Ga3AlNP3 (space group Amm2) by DFT-PBEsol => cell volume per atom 18 Å^3/atom
Mn3N2 (space group I4/mmm), ε_biax = -1% in the (001) plane by DFT-PBEsol (remark: not the ground state) => cell volume per atom 9 Å^3/atom
Cs2Cd2AsBi (space group P4mm) by DFT (LDA) => cell volume per atom 32 Å^3/atom
Pd7Co (space group I4/mmm) by DFT-PBEsol (remark: not the ground state) => cell volume per atom 14 Å^3/atom
α-B2O3, +3% uniaxial strain parallel to [0001] by DFT-PBEsol => cell volume per atom 9 Å^3/atom [measured: unstrained B2O3 (P3121): volume 9.05 Å³/atom (diffraction)]
Co2B (space group P63/mmc) by r2SCAN-L => cell volume per atom 9 Å^3/atom [measured: Co2B (I4/mcm): volume 8.85 Å³/atom (diffraction)]
Ir3Ge (space group Fm-3m) by DFT-r2SCAN => cell volume per atom 15 Å^3/atom
FePt5 (space group P4/mmm) by TM => cell volume per atom 15 Å^3/atom